First-principles data

| Crystal | Symmetry | System | Method | Remark | Result | expt. |
|---|---|---|---|---|---|---|
| rhombohedral YLuO3 | R3c | neutral missing lutetium atom (VLu), cell size N_atoms = 30 | HSE06 | - | theoretical widest gap near the Fermi level 3.317 eV; theoretical gap between filled and empty levels 1.643 eV; net spin moment of the cell 3 μB; largest spin moment on one atom 0.825 μB | - |
| rhombohedral ordered PbS0.25Se0.25Te0.5 | R-3m | neutral missing lead atom (VPb) (next to 3 Se and 3 Te), cell size N_atoms = 32 | r²SCAN | - | theoretical widest gap near the Fermi level 0.854 eV; theoretical gap between filled and empty levels 0.000 eV | - |
| MgAl2TiO6 | R3 | S substituting for O (site 1 of 2), 1 in 24 | optB86b-vdW | - | theoretical widest gap near the Fermi level 2.444 eV; theoretical gap between filled and empty levels 2.444 eV | - |
| monoclinic Sr2CoTeO6 | P21/c | chromium incorporated on the cobalt sublattice (CrCo), 1 of 4 replaced | HSE06 | doubtful: the moment doesn't fit the electron count, so bands are partly filled on this k-mesh | theoretical widest gap near the Fermi level 2.359 eV; theoretical gap between filled and empty levels 0.000 eV; net spin moment of the cell 12.75 μB; largest spin moment on one atom 2.969 μB | - |
| Be2BO3F | R-3c | Sn substituting for B, 1 in 6 | HSE06 | - | theoretical widest gap near the Fermi level 3.945 eV; theoretical gap between filled and empty levels 2.009 eV; net spin moment of the cell 1 μB | - |
| CdTe | - | - | SCAN | - | theoretical widest gap near the Fermi level 0.934 eV; theoretical gap between filled and empty levels 0.934 eV | band gap = 1.47 eV (direct) |
| monoclinic Rb2TeN2 | C2/c | oxygen incorporated on the nitrogen sublattice (ON), 1 of 12 replaced | DSH | - | theoretical widest gap near the Fermi level 2.974 eV; theoretical gap between filled and empty levels 2.974 eV; net spin moment of the cell 1 μB; largest spin moment on one atom 0.401 μB | - |
| monoclinic Mg2ZnTe3 | Cc | iodine incorporated on the tellurium sublattice (ITe) (site 2 of 3), 4.17% I doping | HSE06 | - | theoretical widest gap near the Fermi level 2.713 eV; theoretical gap between filled and empty levels 0.000 eV | - |
| cubic NaAg3TiTe4 | P-43m | - | PBEsol | - | theoretical widest gap near the Fermi level 1.054 eV; theoretical gap between filled and empty levels 1.054 eV | - |
| Mo4Se5Te3 | Cm | S substituting for Se (site 1 of 5), 5% S | r²SCAN+D3(BJ)-ATM | - | theoretical widest gap near the Fermi level 0.859 eV; theoretical gap between filled and empty levels 0.859 eV | - |
| akimotoite (MgSiO3) | R-3 | gold incorporated on the silicon sublattice (AuSi), 12.5% Au doping | PBEsol | - | theoretical widest gap near the Fermi level 2.601 eV; theoretical gap between filled and empty levels 0.552 eV | undoped MgSiO3 (enstatite, Pbca): band gap = 8.8 eV (300 K, normal-incidence specular reflectance) |
| triclinic Pb6STe5 | P-1 | antimony incorporated on the lead sublattice (SbPb) (next to 1 S and 5 Te), 1 of 12 replaced | LDA | - | theoretical widest gap near the Fermi level 0.671 eV; theoretical gap between filled and empty levels 0.000 eV | - |
| tetragonal In3Ga2Al2As7 | I-4m2 | neutral missing arsenic atom (VAs) (next to 2 Al and 2 In), cell size N_atoms = 28 | HSE06 | - | theoretical widest gap near the Fermi level 0.441 eV; theoretical gap between filled and empty levels 0.000 eV | - |
| orthorhombic ZnGeN2 | Pna21 | tin incorporated on the germanium sublattice (SnGe), 1 of 8 replaced | B3PW91 | - | theoretical widest gap near the Fermi level 3.264 eV; theoretical gap between filled and empty levels 3.264 eV | undoped ZnGeN2 (Pna21): band gap = 3.3 eV (approximate value) |
| orthorhombic Mg3Pb5S8 | Amm2 | - | HSE06 | - | theoretical widest gap near the Fermi level 1.518 eV; theoretical gap between filled and empty levels 1.518 eV | - |
| fergusonite LaNbO4 | C2/c | rhenium incorporated on the niobium sublattice (ReNb), 1 of 4 replaced | DD-RSH-CAM | - | theoretical widest gap near the Fermi level 3.778 eV; theoretical gap between filled and empty levels 3.778 eV; net spin moment of the cell 2 μB; largest spin moment on one atom 1.652 μB | LaNbO4 (C2/c): optical gap = 4.35 eV (from a fit that allows for excitons, at an unstated temperature, by diffuse reflectance, on a powder) |
| rhombohedral In7P6As | R3m | lead incorporated on the indium sublattice (PbIn) (site 2 of 7), 1 of 21 replaced | HSE06 | doubtful | theoretical widest gap near the Fermi level 0.424 eV; net spin moment of the cell 0.500 μB; largest spin moment on one atom 0.058 μB | - |
| Na2CdSTe | P3m1 | - | PBEsol+D3 | - | theoretical widest gap near the Fermi level 1.343 eV; theoretical gap between filled and empty levels 1.343 eV | - |
| tetragonal Rb3NiO2 | P41212 | - | B1WC | - | theoretical widest gap near the Fermi level 2.221 eV; theoretical gap between filled and empty levels 2.221 eV; largest spin moment on one atom 0.875 μB | - |
| monoclinic MgO8Cl2 | P21/c | nitrogen incorporated on the oxygen sublattice (NO) (site 4 of 4), 1 of 32 replaced | DD-PBE0 | doubtful | theoretical widest gap near the Fermi level 5.742 eV | - |
| trigonal RuCd2C6N6 | P-31m | phosphorus incorporated on the nitrogen sublattice (PN), 1 of 18 replaced | DD-RSH-CAM | - | theoretical widest gap near the Fermi level 4.753 eV; theoretical gap between filled and empty levels 4.753 eV | - |
| rhombohedral Al6Ge5 | R-3c | phosphorus incorporated on the germanium sublattice (PGe) (6-fold site), 1 of 30 replaced | HSE06 | - | theoretical widest gap near the Fermi level 0.740 eV; theoretical gap between filled and empty levels 0.000 eV | - |
| monoclinic ordered MgSnP1.5As0.5 | C2 | silicon incorporated on the phosphorus sublattice (SiP) (site 1 of 2), 1 of 12 replaced | HISS | doubtful | theoretical widest gap near the Fermi level 0.936 eV | - |
| monoclinic ordered Cd0.6Zn0.4S0.4Se0.6 | Cm | iodine incorporated on the selenium sublattice (ISe) (next to 1 Cd and 3 Zn), 1 of 9 replaced | LDA | - | theoretical widest gap near the Fermi level 0.280 eV; theoretical gap between filled and empty levels 0.000 eV | - |